Experimentally, OsSi (P213) has a volume of 13.22 Å³/atom (diffraction). Within HSE06, B20 osmium monosilicide is found to have a volume per atom of 13 Å3/atom.
In experiments on CoGa3 (P42/mnm), the volume is 15.33 Å³/atom (diffraction). Within r²SCANh, CoGa3 (P4_2/mnm) is found to have a volume per atom of 15 Å3/atom.
In experiments on Tm (P63/mmc), the volume is 30.10 Å³/atom (diffraction). hcp thulium (P6_3/mmc) was studied in HSE06, where its volume per atom equals 31 Å3/atom.
When ZrSiO4 (I41/amd) is measured, the volume is 10.90 Å³/atom (diffraction). zircon-type ZrSiO4 was studied in PBEsol, where its volume per atom equals 11 Å3/atom.
defect chalcopyrite zinc thiogallate was studied in vdW-DF3-opt2, where its volume per atom equals 21 Å3/atom.
When HoRh2 (Fd-3m) is measured, the volume is 17.06 Å³/atom (diffraction). HoRh2 (Fd-3m) was studied in rVV10, where its volume per atom equals 18 Å3/atom.
In experiments on SrIn2O4 (Pnma), the volume is 13.10 Å³/atom (diffraction). Within RPBE, CaFe2O4-type strontium indate is found to have a volume per atom of 14 Å3/atom.
Experimentally, Sb2Se3 (Pnma) has a volume of 27.09 Å³/atom (diffraction). antimonselite (antimony selenide) was studied in revPBE+D3, where its volume per atom equals 25 Å3/atom.
In experiments on NbIr (P4/mmm), the volume is 15.68 Å³/atom (diffraction). CuAu-type NbIr was studied in OFR2, where its volume per atom equals 16 Å3/atom.
In experiments on MnO (Fm-3m), the volume is 10.99 Å³/atom (diffraction). Within vdW-DF3-opt2, rock-salt manganese(II) oxide is found to have a volume per atom of 11 Å3/atom.
Experimentally, ZnWO4 (P2/c) has a volume of 11.03 Å³/atom (diffraction). Within r²SCAN, at 300 K with vibrations, ZnWO4 (P2/c) is found to have a volume per atom of 11 Å3/atom.
When AgSbO3 (Fd-3m) is measured, the volume is 13.44 Å³/atom (298 K, diffraction). defect pyrochlore silver antimonate was studied in vdW-DF-cx, where its volume per atom equals 14 Å3/atom.